First-principles data

At the HSE06 hybrid DFT level, a substitutional Zn impurity at the Ag site (site 6 of 8) in Ag$_8$CuIn$_5$ (P3m1, #156) (doped with 12.5% zinc) shows an average DOS within approximately ±0.4 eV of the Fermi level of 0.260 states/eV per atom.

According to r2SCAN meta-GGA, the (101) surface of Ti2Ge (I4/mcm) (15.6 Å film) has an E$_{vac}$ − E$_F$ of 3.6 eV.

According to HSE06 hybrid DFT, the (101) surface of FeCo3Ga2 (P4/mmm) (10.8 Å film) has an E$_{vac}$ − E$_F$ of 4.2 eV.

At the HSE06 hybrid DFT level, neutral As on the Hg site in HgSnAs$_2$ (I$\bar{4}$2d, #122) (32-site supercell) shows a theoretical gap between the highest occupied and lowest unoccupied levels of 0.000 eV.

At the HSE06 hybrid DFT level, MnGe (manganese monogermanide) (P6/mmm, #191) shows a theoretical energy band gap of 0.0 eV. As measured, MnGe (P213) has a band gap of 0 eV (a metal, no gap).

According to GAM, a neutral N vacancy (site 4 of 5) in Hf3TiN4 (C2/m) (48-atom cell) has an average DOS within approximately ±0.4 eV of the Fermi level of 0.366 states/eV per atom.

At the r²SCAN+rVV10 level, neutral As on the In site (site 1 of 3) in In$_3$Al$_3$P$_5$As (P1, #1) (24-atom cell, chemical potentials of the pure elements) shows an E$_{form}$ of 2.2 eV.

At the r2SCAN meta-GGA level, a substitutional Ga impurity at the Al site in V$_2$Ir$_3$Al (P4/mmm, #123) (1 of 4 replaced) shows an average DOS within approximately ±0.4 eV of the Fermi level of 0.740 states/eV per atom.

At the GGA-PBEsol level, a substitutional Ga impurity at the Pb site in PbB$_2$ZrO$_6$ (R$\bar{3}$, #148) (1 of 7 replaced) shows a substitution energy of 1.9 eV.

At the HSE06 hybrid DFT level, La$_6$C$_2$BiSb (Fm$\bar{3}$m, #225) shows a bulk modulus B$_0$ of 67 GPa.

According to r2SCAN meta-GGA, the BaAgAsTe3 (1 1 0) surface (P21/m, monoclinic) (7.8 Å thick film) has a surface formation energy of 0.3 J/m².

According to r2SCAN meta-GGA, a neutral Sb vacancy (next to 1 Ga and 3 In) in In3GaP2Sb2 (Pm) (32-atom cell, from the pure elements) has an E$_{form}$ of 1.2 eV.

According to r2SCAN meta-GGA, the (11$\bar{2}$0) CaZnPb surface (P6$_3$mc, #186) (film 11.8 angstroms in thickness) has a mean distance to the closest neighbouring atom of 2.871 Å, a separation of the film's two opposite outermost atomic planes of 9.973 Å and a shortest interatomic contact of 2.764 Å.

According to DFT-LDA, CdHg4SeS4 (P1) (remark: doubtful: it includes the strain energy of another functional's geometry) has a heat of formation of -0.4 eV atom⁻¹.

At the GGA-PBEsol level, the (010) MgY$_3$Pd$_2$CuAl$_2$ surface (Amm2, #38) (film 12.3 angstroms in thickness) shows an E$_{vac}$ − E$_F$ of 3.1 eV.

According to GGA-PBEsol, the (10$\bar{1}$1) Au$_6$Zn$_8$Ga surface (R$\bar{3}$, #148) (film 11.9 angstroms in thickness) has a theoretical energy band gap of 0.0 eV.